Simulation summary

formula, symmetry, case, method, remark, result, experimental value
K2SrCd2O4, C2/m, "(010) surface, 5.6 Å film", r2SCAN+D3(BJ)-ATM, -, valence band maximum below the vacuum level 3.98 eV, -
YMnCo4, F-43m, "neutral Mn-on-Y antisite, 24-atom cell", DFT (r2SCAN), -, average outward displacement of the defect's nearest neighbors -0.090 Å; maximum atomic displacement in the host lattice 0.122 Å, -
La2GaN3, C2/c, "(001) facet, 17.8 Å thick layer", DFT (r2SCAN), -, surface formation energy 1.37 J/m², -
Sc2AsSe, R-3m, -, DFT (r2SCAN), -, volume 20.5 Å³/atom, -
Y8P3S4, C2/m, "neutral Y vacancy (V_Y) (next to 2 P and 3 S), 30-site supercell", DFT (r2SCAN), -, electronic DOS in a window of about ±0.4 eV centered on the Fermi energy 0.337 states/eV per atom, -
Ta2Mn3Au, P63/mmc, -, MACE-MPA-0 (machine-learned potential), -, volume 14.3 Å³/atom, -
Ca2NiSn2, C2/m, "substitutional Al on the Sn site (Al_Sn) (9-fold site), 1/12 substitution", r2SCAN+rVV10, -, ΔE_sub 1.11 eV, -
Y3PtZn3Si2, P-62m, "(10-10) facet, 11.7 Å thick layer", hybrid DFT (HSE06), doubtful: it includes the strain energy of another functional's geometry, surface formation energy 1.47 J/m², -
BaMgGe, Pnma, -, DFT (LDA), -, volume 26.2 Å³/atom, BaMgGe (P4/nmm): volume 28.42 Å³/atom (diffraction)
NbTi2C3, P-3m1, "neutral H interstitial, 24-atom cell", DFT-PBEsol, -, electronic DOS in a window of about ±0.4 eV centered on the Fermi energy 0.271 states/eV per atom, -
BaPdIn, C2/m, "(001) facet, 11.4 Å thick layer", hybrid DFT (HSE06), -, electronic DOS in a window of about ±0.2 eV centered on the Fermi energy 0.490 states/eV per atom, -
V2Ru3, I4/mmm, "neutral Ru vacancy (Vac_Ru) (4-fold site), 25-site supercell", DFT (r2SCAN), -, average outward displacement of the defect's nearest neighbors -0.084 Å; maximum atomic displacement in the host lattice 0.092 Å, -
BaMgS2O8, R-3, "neutral Ba vacancy, 48-atom cell", DFT-PBEsol, -, calculated largest eigenvalue gap in the neighborhood of the Fermi level 6.120 eV; calculated ε(lowest unoccupied) − ε(highest occupied) 0.000 eV, -
ordered Mo0.75W0.25, Fm-3m, -, SG4, -, shear modulus (VRH average) 134.4 GPa; polycrystalline Young's modulus (Hill) 349.6 GPa; mixing energy relative to Mo and W in the Im-3m structure -4.135 meV atom⁻¹; Poisson's ratio (Voigt–Reuss–Hill average) 0.300; v_L (polycrystal) 6.098 km s⁻¹; polycrystalline transverse sound velocity 3.258 km s⁻¹, -
RhGaSe3, P2_1/m, "ultrathin sheet, 3-layer-thick film", sX-LDA, -, calculated band-gap energy 1.40 eV, -
BaZnAl3, I4mm, -, DFT-PBEsol, -, electronic DOS in a window of about ±0.4 eV centered on the Fermi energy 0.339 states/eV per atom, -